Simulation summary

Q: What does SevenNet-0 (machine-learned potential) give for hexagonal Ca₃As₂P (space group P6̄2m) (-0.75% [0001] uniaxial strain)?
A: The volume per atom is 26.0 Å³/atom.

Q: What does HISS give for monoclinic Ga₃B₂As₄Sb (space group Cm)?
A: The volume per atom is 19.5 Å³/atom.

Task: estimate the PET-OMat-S (machine-learned potential) result for trigonal La₃Te₂S (space group P3̄m1) (at p = 6 GPa).
Answer: volume per atom 28.5 Å³/atom

Task: estimate the SOGGA result for Al4PAs2Sb (space group R3m) (+1% uniaxial strain along [0001]).
Answer: volume per atom 23.7 Å³/atom

Q: What does DFT-r2SCAN give for SiC (space group Imm2) (at 5 GPa)?
A: The volume per atom is 10.6 Å³/atom.
Experimentally, SiC (R3m) at ambient pressure has a volume of 10.36 Å³/atom (diffraction).

Task: estimate the MACE-MPA-0+D3(BJ) (machine-learned potential) result for orthorhombic TlOCl (space group Pmmn).
Answer: volume per atom 20.5 Å³/atom

Q: What does PBEsol+D3 give for trigonal Mg₂CdZn₃Te₆ (space group P3m1)?
A: The volume per atom is 29.7 Å³/atom.

Task: estimate the DFT (LDA) result for tetragonal Au₅GeSb (space group P4/mmm).
Answer: volume per atom 18.4 Å³/atom

Task: estimate the Stillinger-Weber (force field) result for trigonal ordered Cd₀.₅Hg₀.₅Se (space group P3m1) ((4+4) SL).
Answer: volume per atom 27.9 Å³/atom

Q: What does DFT-PBEsol give for rhombohedral SbGeSi₆ (space group R3)?
A: The volume per atom is 19.7 Å³/atom.

Q: What does DFT-r2SCAN give for trigonal Sn₅Si₂C (space group P3m1)?
A: The volume per atom is 26.2 Å³/atom.

Task: estimate the DFT-PBEsol result for Cu3AsS4 (space group I-42m) (+2% uniaxial strain along [100]).
Answer: volume per atom 17.9 Å³/atom
As measured, unstrained Cu3AsS4 (Pmn21) has a volume of 18.46 Å³/atom (diffraction).

Task: estimate the PET-OMAD-S+D3(BJ) (machine-learned potential) result for 1T-HfS₂.
Answer: volume per atom 20.3 Å³/atom

Q: What does optB86b-vdW give for monoclinic SnGeSTe (space group Pm) (ε_biax = +0.5% in the (100) plane)?
A: The volume per atom is 28.1 Å³/atom.

Q: What does DFT-PBEsol give for tetragonal Ti₃Mn₂Fe (space group P4/mmm) (ε_biax = -1.5% in the (001) plane)?
A: The volume per atom is 12.4 Å³/atom.

Q: What does PET-OMat-S (machine-learned potential) give for tetragonal DyRuAsO (space group P4/nmm)?
A: The volume per atom is 16.5 Å³/atom.
Measurements on it find a volume of 16.20 Å³/atom (295 K, diffraction).

Q: What does DFT-HSE06 give for HfIrGa5 (space group P4/mmm)?
A: The volume per atom is 17.0 Å³/atom.

Q: What does DFT-PBEsol give for monoclinic InTaSe₄ (space group P2/c)?
A: The volume per atom is 24.1 Å³/atom.

Task: estimate the DFT-r2SCAN result for tetragonal Ti₃GeO₈ (space group P4̄m2).
Answer: volume per atom 11.2 Å³/atom

Task: estimate the rVV10 result for trigonal In₃Ga₅Se₅S₃ (space group P3m1) (ε_biax = +1.5% in the (0001) plane).
Answer: volume per atom 26.7 Å³/atom

Q: What does DFT-r2SCAN give for tetragonal Cu₃Si (space group P4/mmm)?
A: The volume per atom is 11.6 Å³/atom.

Q: What does r2SCAN+rVV10 give for monoclinic AlB₂N₃ (space group Cm) (ε_biax = +1% in the (001) plane)?
A: The volume per atom is 8.7 Å³/atom.

Task: estimate the SevenNet-l3i5+D3(BJ) (machine-learned potential) result for monoclinic LuNbS₂O₂ (space group C2).
Answer: volume per atom 16.4 Å³/atom

Task: estimate the SevenNet-0 (machine-learned potential) result for monoclinic BaSr₂Au₃O₆ (space group C2/m).
Answer: volume per atom 21.6 Å³/atom

Q: What does mBEEF give for orthorhombic Ba₃La (space group Pmm2)?
A: The volume per atom is 56.3 Å³/atom.

Task: estimate the DFT-PBEsol result for rhombohedral Hg₂Cu₃S₃Te₂ (space group R3m).
Answer: volume per atom 22.3 Å³/atom

Task: estimate the DFT-r2SCAN result for tetragonal YZn₃Al₄ (space group P4/mmm).
Answer: volume per atom 17.9 Å³/atom

Q: What does SevenNet-l3i5+D3(BJ) (machine-learned potential) give for Te4Sb3AsI4 (space group Cm)?
A: The volume per atom is 34.7 Å³/atom.

Q: What does DFT-r2SCAN give for orthorhombic CdZn₂STe₂ (space group C222)?
A: The volume per atom is 24.7 Å³/atom.

Q: What does DFT-r2SCAN give for tetragonal TaIr₂Cu (space group I4/mmm) (ε_biax = +1.6% in the (001) plane)?
A: The volume per atom is 14.6 Å³/atom.

Task: estimate the DFT (LDA) result for KCl.
Answer: volume per atom 28.2 Å³/atom
As measured, KCl (Fm-3m) has a volume of 31.15 Å³/atom (diffraction).

Task: estimate the SevenNet-l3i5 (machine-learned potential) result for trigonal CaZn₇O₈ (space group P3m1) (ε_biax = +2.25% in the (101̄0) plane).
Answer: volume per atom 13.2 Å³/atom